First-principles data

When TaSnS2 (P63/mmc) is calculated with DFT-r2SCAN, the compression modulus is 80 GPa.

We ran r2SCAN+U+rVV10 on the Fe3MnO5(130) surface (Cmcm) and found that its ionization energy is 4.47 eV.

When the ZnK2GeTe4(110) surface (I-42m) is calculated with r2SCAN+rVV10, the ionization energy is 3.25 eV.

We ran DFT-r2SCAN on NbMgLa2O6 (P21/c) (remark: the magnetic order is undecided) and found that its total magnetic moment per atom is 0.10 μ_B/atom.

We ran r2SCAN+rVV10 on Sr2BaSeO6 (P21/c) (treated as non-magnetic) and found that its calculated band gap is 2.97 eV.

We ran DFT-r2SCAN on the V3NaO7(021) surface (C2) (remark: may be polar) and found that its E_surf is 0.71 J/m².

When CeNiB4 (I4/mmm) is calculated with DFT-r2SCAN, the total magnetic moment per atom is 0.00 μ_B/atom.

When trichromium dicarbide (Cmcm) is calculated with r2SCAN+rVV10, the mean atomic volume is 9.1 Å3/atom. Experimentally, Cr3C2 (Pnma) has a volume of 8.98 Å³/atom (diffraction).

When Eu2Ge (Pnma) is calculated with DFT-r2SCAN, the largest atom-resolved magnetic moment is 6.87 μ_B, the magnetization is 1.84 T, the magnitude of the spin polarisation P at the Fermi energy is 100 % and the energy of the lowest non-ferromagnetic order relative to the ferromagnetic state is 18 meV per magnetic atom.

When SnV5 (Cmmm) is calculated with DFT-PBEsol, the mean atomic volume is 14.1 Å3/atom.

We ran HSE06+D3 on Sb3AsSe6 (P21/m) and found that its mean atomic volume is 25.9 Å3/atom.

We ran DFT-r2SCAN on thulium mononitride (Fm-3m) and found that its mean atomic volume is 13.7 Å3/atom. Experiment gives it a volume of 13.90 Å³/atom (diffraction).